Calculated properties

According to r2SCAN+rVV10, Pb3ZnS2Se2 in Cm has a formation energy from the elements of -0.6 eV/atom.
According to MACE-MPA-0+D3(BJ) (machine-learned potential), potassium mercury bismuth antimonide (K₂Hg₂BiSb) in P6̄m2, hexagonal (remark: doubtful: it relaxed to a cell whose proportions differ from the given one's by over 8%) has a volume per atom of 33 Å³/atom.
According to DFT (PBEsol), beta-Sb₂O₃ ((001) plane strained biaxially by +4.5%) has a hole effective mass (harmonic mean over directions) of 1.154 m₀ and an average in-plane stress (tensile positive) of 2.666 GPa.
At the DFT (PBEsol) level, tantalum vanadium silicide (TaVSi₂) in R3̄m, rhombohedral shows an electronic DOS in a window of about ±0.2 eV centered on the Fermi energy of 0.783 states/eV per atom and an average vF of 3.567 10⁵ m/s.
When unstrained MgO (Fm-3m) is measured, the volume is 9.28 Å³/atom (77 K, diffraction). According to DFT-LDA, MgO in Fm-3m (+1.6% biaxial strain in the (001) plane) has a volume per atom of 9 Å³/atom.
When unstrained LiCl (Fm-3m) is measured, the volume is 17.00 Å³/atom (diffraction). At the PBE+D4 level, rock-salt LiCl in Fm-3m (+2% biaxial strain in the (001) plane) shows a volume per atom of 17 Å³/atom.
At the DFT-LDA level, CuCoAl₂ intermetallic in P4/mmm, tetragonal (remark: without LO-TO splitting) shows a top zone-centre optical mode of 374 cm^-1.
According to MACE-MPA-0 (machine-learned potential), AlGa₃As₃Sb in Cm, monoclinic has a lowest ω_opt(Γ) (< 0 if imaginary) of 53.66 cm^-1.
According to PBE+D3(BJ), Zn₂Mg₂TeSe₃ in Fmm2, orthorhombic ((001) plane strained biaxially by -0.75%) has a hole effective mass (harmonic mean over directions) of 0.367 m₀.
According to DFT (r2SCAN), zirconium tungsten nitride (ZrW₂N₃) in P3̄m1, trigonal (remark: doubtful: it includes the strain energy of another functional's geometry) has a formation energy from the elements of -0.5 eV/atom.
At the DFT (PBEsol) level, ordered Mg₀.₈Zn₀.₂O in I4/m, tetragonal ((001) plane strained biaxially by +2%) shows a volume per atom of 10 Å³/atom.
At the HSE06@PBE level, In₆P₅As in Cm, monoclinic shows a computed minimum direct band gap of 1.195 eV.